Calculated properties

| Formula | Space group | Case | Functional | Calculated band gap [eV] | expt. |
|---|---|---|---|---|---|
| tetragonal BST50 | P4/mmm | 3 GPa | PBEsol+U | 2.14 | Ba0.5Sr0.5TiO3 (alloy, Pm-3m): optical gap = 3.2 eV (film, spin-coated at 8000 rpm on Si(100), annealed 850 C, reflectance Tauc plot) |
| rhombohedral C3 Si2 | R3m | - | GFN1-xTB (tight binding) | 0.00 | - |
| monoclinic Ir2 Ni1 Si4 V1 | Pm | at the lattice parameters of TiIr2NiSi4 | PW91 | 0.00 | - |
| tetragonal Ba2 Ca1 Hf3 O9 | P4/mmm | - | LAK | 4.34 | - |
| monoclinic Au3 In1 Sb1 | P2/m | - | PBE+D3 | 0.00 | - |
| orthorhombic Ge2 S1 Se1 | Amm2 | - | PBE0 | 1.53 | Ge2 S1 Se1 (alloy, Pnma): band gap = 1.38 eV (polarised absorption and photoreflectance) |
| K2In2IClBr2 | P4mm | on the lattice of Tl2In2IClBr2 | PBE0 | 3.71 | - |
| aluminum nitride | - | - | PBE0@PBE | 6.17 | band gap = 6.28 eV (hexagonal, 0 K) |
| orthorhombic titanium orthosilicate | Cmmm | - | GW (G0W0@LDA) | 2.78 | - |
| TiSnTe4 | P2/m | - | optB88-vdW | 0.00 | - |
| rhombohedral Al1 Ga2 In1 O6 | R3 | R3 ordering, 77% unlike pairs | HSE06@PBE | 3.89 | - |
| rhombohedral Sb10 Te3 | R-3m | - | HSE03 | 0.00 | - |
| orthorhombic potassium niobium oxide | - | shear strain of +2.25% between the [100] and [010] directions | PBEsol | 1.91 | - |
| Cl4 Hg1 Mg1 | - | freestanding sheet | PBEsol | 2.81 | - |
| tetragonal zirconium titanate | I-4m2 | +2% isotropic strain within the (001) plane | r2SCAN | 2.62 | unstrained ZrTiO4 (alloy, Pbcn): band gap = 3.65 eV (diffuse reflectance at room temperature) |
| monoclinic La8 N4 S3 Se3 | Pm | -1.5% isotropic strain within the (001) plane | HSE06@PBE | 1.84 | - |